DFT results

monoclinic Sn2Ge2SSe3 (Pm), 2 + 2 superlattice by DFT-LDA -> electron effective mass 0.41 m0
HfS2, isolated sheet, two layers, turned 180°, S over Hf by HSE06@PBE -> calculated smallest direct gap 3.080 eV
hexagonal BaAgAs (P63/mmc) by r²SCAN -> volume per atom 27.8 A^3/atom [expt.: volume 27.32 Å³/atom (diffraction)]
rhombohedral Ni3SeS (R32), 2 + 2 superlattice by PET-OMat-S (machine-learned potential) -> volume per atom 14.3 A^3/atom
cubic ScTaRu2 (Fm-3m) by GGA-PBEsol -> DOS within ~0.4 eV of E_F 0.240 states/eV per atom
BaSrZrTiO6 (Pmm2), 2 + 2 superlattice by PBE0 -> calculated band gap 4.64 eV
wurtzite InSb (P63mc) by r2SCANh -> calculated band gap 0.68 eV [expt.: InSb (sphalerite, F-43m): band gap 0.17 eV (300 K, direct)]
bcc Fe (Im-3m) by PET-OMat-S (machine-learned potential) -> volume per atom 11.4 A^3/atom [expt.: volume 11.84 Å³/atom (diffraction)]
MoS2, sheet, two layers, parallel, S over S by rSCAN -> E_vac − E_CBM 4.28 eV
CaF2-type NiSi2 by SevenNet-0 (machine-learned potential) -> volume per atom 13.4 A^3/atom [expt.: volume 13.17 Å³/atom (diffraction)]
TiSe2, isolated sheet, two layers, turned 180°, Se over a deeper Se by PBE+D3(BJ) -> DOS within ~0.2 eV of E_F 0.301 states/eV per atom, bilayer binding energy 0.485 J/m^2
triclinic MgZnSi2S6 (P1), 1 + 1 superlattice by PET-OMAD-S+D3(BJ) (machine-learned potential) -> isotropic shear modulus μ (Hill approximation) 17.33 GPa, Hill Young's modulus E_H 45.02 GPa, highest zone-center phonon frequency of the computed cell 614.9 1/cm, VRH Poisson's ratio 0.299, polycrystalline longitudinal sound velocity 4.656 km s⁻¹, transverse sound velocity v_t of the polycrystalline aggregate 2.493 km s⁻¹
BN, isolated sheet, two layers, turned 180°, N over a hollow by PBE+D2 -> ionisation energy 5.87 eV
Sb3AlAs2P2 (Pm), 2 + 2 superlattice by MACE-MPA-0 (machine-learned potential) -> E_f 0.00 eV atom⁻¹
BiSbSTe2, isolated sheet, two layers, parallel, Te over S by PBE+D3(BJ) -> calculated band gap 0.50 eV
TiSeTe, sheet, two layers, parallel, Se over Ti by DFT-LDA (remark: doubtful) -> work function Φ 5.01 eV
InGaSe2, sheet, two layers, turned 180°, Se over a hollow by PBE+D3 -> bilayer binding energy 0.273 J/m^2
rock-salt ZrN by SevenNet-l3i5 (machine-learned potential) -> E_f -1.72 eV atom⁻¹ [expt.: formation enthalpy -365.5 kJ/mol (B1)]
orthorhombic TaNbW2Mo2 (Amm2), 1 + 1 superlattice by GGA-PBE -> calculated band gap 0.00 eV
orthorhombic FeCoB2 (Amm2) by PW91 -> net spin moment 0.17 μB per atom
PbCl2, sheet, two layers, parallel, Cl over Pb by r²SCAN -> ionisation energy 7.61 eV
Ta2SiS2, sheet, two layers, turned 180°, S over S by DFT-LDA -> work function Φ 5.35 eV
TaNbCN (Pmm2), 1 + 1 superlattice by GGA-PBEsol -> E_f -0.84 eV atom⁻¹
cubic Li2AgSb (F-43m) by revTPSS -> calculated band gap 0.26 eV
trigonal TiMoSe2S2 (P3m1), 4 + 4 superlattice by rev-vdW-DF2 -> ρ_calc 5.134 g cm⁻³, average nearest-neighbor distance 2.487 Å, cell parameter a 3.308 Å, lattice parameter c 24.97 Å, mean separation ⟨d⟩ between sulfur and its 3 closest neighbors 2.439 Å, mean separation ⟨d⟩ between selenium and its 3 closest neighbors 2.536 Å
orthorhombic NaTaO3 (Amm2) by GW (G0W0 from PBE) -> calculated band gap 3.64 eV [expt.: NaTaO3 (perovskite): band gap 4.0 eV (undoped photocatalyst)]
PbTl2GeTe2, isolated sheet, two layers, turned 180°, Te over Te by PBE+D3(BJ) -> DOS within ~0.2 eV of E_F 0.096 states/eV per atom, bilayer binding energy 0.209 J/m^2
WS2, isolated sheet, two layers, turned 180°, S over a hollow by HSE -> calculated band gap 1.99 eV
hexagonal KGeSb (P63mc) by TPSS -> electron effective mass 0.07 m0
SnBiSbS4, isolated sheet, two layers, parallel, S over Sb by rev-vdW-DF2 (remark: doubtful) -> E_vac − E_CBM 5.34 eV
HfZrSO (P-6m2), 2 + 2 superlattice by GGA-PBEsol -> E_f -1.99 eV atom⁻¹
tetragonal HfZrGeSiO8 (I-4), 1 + 1 superlattice by r²SCAN -> E_f -3.15 eV atom⁻¹